{"compound": "magnesium monosulfide", "space_group": "P6₃mc", "method": "HSE06@PBE", "calculated smallest direct gap [eV]": 4.492}
{"compound": "WMoS₂Se₂", "space_group": "Pm", "system": "(001) biaxial strain, ε = +1%", "method": "rev-vdW-DF2", "calculated smallest direct gap [eV]": 1.081, "measured": "WMoS2Se2 (alloy, P63/mmc): optical gap = 1.74 eV (nanostructure, UV-Vis absorbance)"}
{"compound": "In2Al3N5", "space_group": "R-3m", "system": "-1.2% biaxial strain in the (0001) plane", "method": "LDA", "calculated smallest direct gap [eV]": 2.161}
{"compound": "Cs₂RbPb₃I₉", "space_group": "P3̄m1", "method": "HSE06@PBE", "calculated smallest direct gap [eV]": 1.868}
{"compound": "Ge₄SSe₃", "space_group": "Pm", "system": "(001) biaxial strain, ε = +2.4%", "method": "HSE06@PBE", "calculated smallest direct gap [eV]": 1.564}
{"compound": "wurtzite AlP", "space_group": "P63mc", "method": "HSE", "calculated smallest direct gap [eV]": 3.159, "measured": "AlP (F-43m): smallest direct gap = 3.6 eV (298 K, at zone centre)"}
{"compound": "ZrHfO₄", "space_group": "I4̄m2", "method": "r2SCAN+rVV10", "calculated smallest direct gap [eV]": 4.849}
{"compound": "trisodium arsenide", "space_group": "Fm3̄m", "system": "uniaxially strained by -1.5% along [110], zero transverse strain", "method": "GW (G₀W₀@PBE)", "calculated smallest direct gap [eV]": 0.760}
{"compound": "β-quartz silicon(IV) oxide", "system": "ε_biax = +2.4% in the (0001) plane, all other strains zero", "method": "HSE06@PBE", "calculated smallest direct gap [eV]": 7.499, "measured": "unstrained SiO2 (P42/mnm): optical gap = 8.75 eV (single crystal, 290 K, optical absorption threshold)"}
{"compound": "HfZrSn₂S₈", "space_group": "C2/m", "system": "uniaxially strained by +1% along [010], zero transverse strain", "method": "HSE06@PBE", "calculated smallest direct gap [eV]": 1.127}
{"compound": "magnesium monoxide", "space_group": "P6₃/mmc", "method": "HSE06@PBE", "calculated smallest direct gap [eV]": 4.346, "measured": "MgO (rock-salt, Fm-3m): band gap = 7.8 eV (approximate)"}
{"compound": "CaF2", "space_group": "Fm-3m", "system": "-2.4% biaxial strain in the (001) plane", "method": "HSE06@PBE", "calculated smallest direct gap [eV]": 9.882, "measured": "unstrained CaF2 (Fm-3m): smallest direct gap = 12.1 eV (far-UV reflectance)"}